crystal & space group & system & functional & remark & result & measured \\
\hline
NiAs-type ScTe & - & +1.2% strain applied along the [0001] axis & DFT-PBE & - & density of states within about 0.2 eV of the Fermi level 0.822 states/eV per atom; mean Fermi velocity 3.258 10⁵ m/s; energy relative to the unstrained cell 0.570 meV/atom; uniaxial stress, positive in tension 0.554 GPa & - \\
β-NiZn & Pm-3m & - & DFT-PBE & - & density of states within about 0.2 eV of the Fermi level 0.589 states/eV per atom; mean Fermi velocity 4.542 10⁵ m/s & - \\
B2 RuAl & Pm-3m & biaxially strained by +1.6% in the (001) plane & optB88-vdW & - & density of states within about 0.2 eV of the Fermi level 0.830 states/eV per atom; mean Fermi velocity 5.307 10⁵ m/s; Drude plasma energy (mean over directions) 7.612 eV; Drude plasma energy (in the basal plane) 7.580 eV; Drude plasma energy (along c) 7.675 eV; resistivity times mean free path, ρλ (mean over directions) 5.702 10⁻¹⁶ Ω m² & - \\
beta-W-type Nb3In & - & - & DFT-PBE & - & density of states within about 0.2 eV of the Fermi level 1.611 states/eV per atom & - \\
TiTaW2 & P4/mmm & - & DFT-PBE & - & density of states within about 0.2 eV of the Fermi level 1.191 states/eV per atom; mean Fermi velocity 4.917 10⁵ m/s & - \\
tetragonal ZrTi2N3 & I4/mmm & - & LDA (VWN) & - & density of states within about 0.2 eV of the Fermi level 0.373 states/eV per atom & - \\
hexagonal ordered MoAs0.5P0.5 & P-6m2 & - & DFT (r2SCAN) & - & density of states within about 0.2 eV of the Fermi level 0.414 states/eV per atom; mean Fermi velocity 5.866 10⁵ m/s; shear modulus (Hill average) 130.1 GPa; Young's modulus (Hill average) 324.0 GPa; elastic constant C11 325.8 GPa; elastic constant C12 116.3 GPa & - \\
cubic K & Im-3m & P = 4 GPa & DFT (LDA) & - & density of states within about 0.2 eV of the Fermi level 0.708 states/eV per atom; mean Fermi velocity 7.416 10⁵ m/s & - \\
hexagonal MoRu3 & P-6m2 & - & DFT (LDA) & - & density of states within about 0.2 eV of the Fermi level 0.918 states/eV per atom; mean Fermi velocity 4.928 10⁵ m/s & - \\
HfTi2CN2 & P3m1 & - & DFT-PBE & - & density of states within about 0.2 eV of the Fermi level 0.367 states/eV per atom & - \\
tetragonal TaRuRhCu & P4mm & - & SCAN & - & density of states within about 0.2 eV of the Fermi level 0.428 states/eV per atom; mean Fermi velocity 3.986 10⁵ m/s & - \\
cubic CdSe & Fm-3m & - & DFT (LDA) & - & density of states within about 0.2 eV of the Fermi level 0.364 states/eV per atom; mean Fermi velocity 4.162 10⁵ m/s & - \\
hexagonal NbC & P-6m2 & - & PBE+SOC & - & density of states within about 0.2 eV of the Fermi level 0.847 states/eV per atom; mean Fermi velocity 3.535 10⁵ m/s & - \\
cubic ZrN & - & shear strain of +0.75% between the [110] and [001] directions & DFT-PBE & - & density of states within about 0.2 eV of the Fermi level 0.341 states/eV per atom; mean Fermi velocity 9.962 10⁵ m/s; Drude plasma energy (mean over directions) 8.688 eV; resistivity times mean free path, ρλ (mean over directions) 6.707 10⁻¹⁶ Ω m²; energy relative to the unstrained cell 0.250 meV/atom; shear stress 0.899 GPa & ZrN (Fm-3m): plasma energy = 7.66 eV (film, 295 K, Drude-Lorentz fit to published optical spectra) \\
hcp Re & - & biaxially strained by -3% in the (10-10) plane & LDA+SOC & - & density of states within about 0.2 eV of the Fermi level 0.831 states/eV per atom & - \\
D022 VAl3 & - & -0.8% strain applied along the [110] axis & DFT-PBE & doubtful & density of states within about 0.2 eV of the Fermi level 0.196 states/eV per atom & - \\